DFT results

When a (112̄0)-oriented NaLiCuF₆ surface in P312 (5.0 Å thick layer) is calculated with r2SCAN, the γ_surf is 0.44 J/m².
We ran PBEsol on a (010)-oriented PbCd₃Se₂Te₂ surface in Amm2 (5.0 Å thick layer) and found that its E_vac − E_VBM is 5.13 eV.
We ran vdW-DF3-opt2 on SrYCuSeTe₂ in Cmcm and found that its calculated E_gap is 0.63 eV.
When IrRh2Ni5 in I4/mmm is calculated with LDA, the DOS near EF (about ±0.4 eV) is 1.731 states/eV per atom, the spin polarization near EF is -18.74 % and the highest spin magnetic moment among all atomic sites is 0.712 μB.
We ran MS-B86bl on the Mo_{Hf}⁰ defect (site 2 of 2) in Hf₂Ta₅MoC₆ in P1 (cell size N_atoms = 28) and found that its DOS near EF (about ±0.4 eV) is 0.344 states/eV per atom.
We ran PBEsol on the (110) surface of Heusler TiCo2Sn in Fm-3m (8.5 Å film) and found that its γ_surf is 1.82 J/m².
We ran SOGGA11 on the V_{Pt}⁰ defect in Co₃Pt in I4/mmm (cell size N_atoms = 32) and found that its DOS near EF (about ±0.4 eV) is 1.288 states/eV per atom, its spin polarization near EF is -62.41 %, its net spin magnetization integrated over the cell is 44.17 μB and its highest spin magnetic moment among all atomic sites is 1.796 μB.
We ran r2SCAN on the P_{Te} defect (next to 2 Pt and 1 Sn) in SnPtS₂Te₂ in Imm2 (substituted fraction x = 1/8) and found that its DOS near EF (about ±0.4 eV) is 0.186 states/eV per atom.
When cubic SrTiO3 in Pm-3m is calculated with AM05, the shear modulus (VRH average) is 120.7 GPa, the Hill-averaged Young's modulus is 297.6 GPa, the elastic tensor component C11 is 352.6 GPa, the elastic tensor component C12 is 102.6 GPa, the elastic tensor component C44 is 117.9 GPa and the Hill-averaged Poisson ratio is 0.233. In experiments on it, the shear modulus is 117 GPa (perovskite, isotropic aggregate value), the Young's modulus is 267 GPa, the C11 is 315.6 GPa (single crystal, 300 K), the C12 is 102 GPa (cubic perovskite, single crystal, 300 K, resonant ultrasound spectroscopy), the C44 is 123.6 GPa (single crystal, 293 K, ultrasonic) and the Poisson's ratio is 0.232 (bulk).
We ran HSE06 on the Cu_{Ag} defect in YAgIn₅ in P4/mmm (substituted fraction x = 1/4) and found that its DOS near EF (about ±0.4 eV) is 0.360 states/eV per atom.
We ran r2SCAN+D3(BJ) on a sheet of Hf3Te2 in I4/mmm (2 layers) and found that its DOS near EF (about ±0.2 eV) is 0.390 states/eV per atom.
When an atomically thin sheet of Al₂B₄N₅P in R3 (1-layer) is calculated with r2SCAN+D3(BJ) (remark: doubtful), the E_vac − E_CBM is 3.45 eV.